Calculated properties

Compound & Space group & System & Functional & Remark & Formation energy [eV/atom] & experimental value \\
\hline
CrSn$_2$TaO$_8$ & Immm, No. 71 & - & DFT (r2SCAN) & - & -2.31 & - \\
InGa6N4As3 & R3m & - & vdW-DF & doubtful: it includes the strain energy of another functional's geometry & -0.10 & - \\
PtNi$_2$Ga & I$\bar{4}$m2, No. 119 & - & DFT-PBEsol & - & -0.38 & - \\
NiVSb$_2$ & P6$_3$/mmc, No. 194 & - & optB86b-vdW & doubtful: it includes the strain energy of another functional's geometry & -0.07 & - \\
CoNi2Ga & P4/mmm & - & DFT (LDA) & - & -0.23 & - \\
Nb$_2$Co$_3$Cu & R$\bar{3}$m, No. 166 & - & LAK & doubtful: it includes the strain energy of another functional's geometry & 0.28 & - \\
Mo$_3$GaC$_2$ & P6$_3$/mmc, No. 194 & - & hybrid DFT (HSE06) & - & -0.02 & - \\
Fe$_2$Co$_2$Ni$_5$ & C2/m, No. 12 & - & BEEF-vdW & doubtful: it includes the strain energy of another functional's geometry & -0.01 & - \\
CoPt$_4$Zn & P4/mmm, No. 123 & - & hybrid DFT (HSE06) & doubtful: it includes the strain energy of another functional's geometry & -0.45 & - \\
UPt$_5$Al$_2$ & I4/mmm, No. 139 & - & MACE-MPA-0 (machine-learned potential) & - & -0.86 & - \\
LuSbO$_4$ & P2$_1$/c, No. 14 & - & hybrid DFT (HSE06) & - & -2.44 & - \\
Ga$_5$Al$_2$N$_7$ & Imm2, No. 44 & Imm2 ordered phase, 48% dissimilar pairs & DFT-PBEsol & - & -0.87 & - \\
AuTaF6 & P42/mcm & - & DFT (r2SCAN) & - & -2.70 & - \\
Ta$_2$W$_3$TiC$_6$ & P4mm, No. 99 & - & DFT-PBEsol & - & -0.32 & - \\
PdCu & R$\bar{3}$m, No. 166 & - & AM05 & doubtful: it includes the strain energy of another functional's geometry & -0.06 & PdCu (Pm-3m): formation enthalpy = -25.3 kJ/mol \\
Ti$_5$TaPt$_6$ & Cmmm, No. 65 & - & DFT (r2SCAN) & - & -0.92 & - \\
CdBi$_2$O$_4$ & C2/m, No. 12 & - & PBEsol+D3(BJ) & doubtful: it includes the strain energy of another functional's geometry & -1.19 & - \\
SnAt$_2$ & R$\bar{3}$m, No. 166 & - & r²SCAN+rVV10+SOC & doubtful: it includes the strain energy of another functional's geometry & -0.27 & - \\
trigonal EuCd$_2$Sb$_2$ & #164 & - & MACE-MPA-0 (machine-learned potential) & - & -0.51 & - \\
SrLuFe$_2$O$_5$ & P4/mmm, No. 123 & - & r²SCAN+rVV10 & - & -2.54 & - \\
InTe2 & P-3m1 & - & HSE06+D3(BJ) & - & -0.21 & - \\
YSe2 & P42/mnm & - & DFT (r2SCAN) & - & -1.47 & - \\
CaTiPb$_2$O$_6$ & P4mm, No. 99 & - & SCAN & - & -2.22 & - \\
Sr$_2$Pt$_4$Si$_3$ & I$\bar{4}$m2, No. 119 & - & LAK & doubtful: it includes the strain energy of another functional's geometry & -0.92 & - \\